First-principles data

BaSrHf2O6 (space group Imm2), +2.25% shear strain between [100] and [010]
functional: r2SCAN
computed band gap Eg: 4.37 eV

tetragonal ordered Sn0.5Ge0.5O2 (space group I4_1/a)
functional: r2SCAN
computed band gap Eg: 2.05 eV

cubic ordered Mg0.75Cd0.25O (space group Pm-3m), (110)-plane biaxial strain: -1%
functional: GLLB-SC
computed band gap Eg: 2.95 eV

layered LiTiO2
functional: RPBE+SOC
computed band gap Eg: 0.00 eV

hexagonal yttrium disilicide, (0001)-plane biaxial strain: +3%
functional: rSCAN
computed band gap Eg: 0.00 eV
measured: unstrained YSi2 (phase not stated): band gap 0 eV (metallic, no gap)

rhombohedral Sc6InN7 (space group R-3m), 4 GPa
functional: RPBE
computed band gap Eg: 0.31 eV

trigonal Bi5SbSe6 (space group P3m1), +4.5% shear deformation between [1-100] and [0001]
functional: LDA
computed band gap Eg: 0.00 eV

trigonal AgAuBr2 (space group P3m1), cell parameters taken from AgAuI2
functional: PBEsol
computed band gap Eg: 0.60 eV

calcite calcium carbonate, under biaxial strain of +1.6% in the (0001) plane, other dimensions fixed
functional: HSE06@PBE
computed band gap Eg: 7.16 eV

LaScO3 (space group P3m1)
functional: PBEsol0
computed band gap Eg: 5.78 eV
measured: LaScO3 (Pnma): band gap 6.0 eV (onset of optical conductivity)

AgAlO2 (space group P63/mmc), +3% biaxial strain in the (0001) plane
functional: PBE0@PBE
computed band gap Eg: 3.62 eV
measured: unstrained AgAlO2 (Pna21): band gap 2.83 eV

Al2Cu (space group P-3m1)
functional: WC
computed band gap Eg: 0.00 eV
measured: Al2Cu (Al2Cu type, I4/mcm): band gap 0 eV (a metal, no gap)

monoclinic ordered In0.8Al0.2As (space group Cm), [010] axis strained uniaxially by -1.5%
functional: vdW-DF-cx
remark: doubtful: so small a gap may close between the k-points
computed band gap Eg: 0.08 eV

trigonal ordered ZnS0.625Se0.375 (space group P3m1), (0001)-plane biaxial strain: -2%
functional: HSE06@PBE
computed band gap Eg: 2.47 eV

orthorhombic ordered Sc0.5Ga0.5N (space group Pmmn)
functional: HSE03
computed band gap Eg: 2.46 eV

tetragonal MnNi3Al2 (space group I4/mmm), I4/mmm atomic arrangement with 67% mixed pairs
functional: LAK
computed band gap Eg: 0.00 eV

tetragonal Hf2ZrO6 (space group I4/mmm), 4 GPa
functional: PBEsol
computed band gap Eg: 3.54 eV

PbSnCdSe3 (space group I4mm)
functional: PBEsol
computed band gap Eg: 0.00 eV

Li2GeS3 (space group Cc)
functional: HSE06
computed band gap Eg: 3.47 eV

L12 Pt3Al, under biaxial strain of +1.6% in the (001) plane, other dimensions fixed
functional: r2SCAN+rVV10
computed band gap Eg: 0.00 eV

InCuGa2O4 (space group P-6m2)
functional: LDA
computed band gap Eg: 0.00 eV

germanium monosulfide (GeS), 2D form
functional: WC
computed band gap Eg: 1.69 eV

Ru8N5 (space group P4/mmm), on the lattice of Ta8N5
functional: MS2
computed band gap Eg: 0.00 eV

LaSnAlTiO6 (space group F-43m)
functional: HSE06
computed band gap Eg: 3.04 eV

monoclinic ordered Ge1.5Si1.5N4 (space group Pm), (001)-plane biaxial strain: -1.6%
functional: HSE06@PBE
computed band gap Eg: 5.07 eV

rhombohedral ScSbTe3 (space group R3m)
functional: PBE+D3(BJ)
computed band gap Eg: 0.20 eV

orthorhombic ordered Ba0.5Ca0.5ZrO3 (space group Cmmm)
functional: HSEsol
computed band gap Eg: 4.60 eV

Zr2PtNiGe2 (space group P-4m2)
functional: r2SCAN
computed band gap Eg: 0.49 eV

rhombohedral InBSb2 (space group R3m), 1 GPa
functional: PBEsol
computed band gap Eg: 0.00 eV

SrCaZrTiO6 (space group F-43m)
functional: PW91
computed band gap Eg: 2.44 eV

TiSi5C6 (space group P31m)
functional: r2SCAN
computed band gap Eg: 2.08 eV

rhombohedral ordered ZnGa0.5In1.5O4 (space group R-3m)
functional: HSE06@PBE
computed band gap Eg: 2.99 eV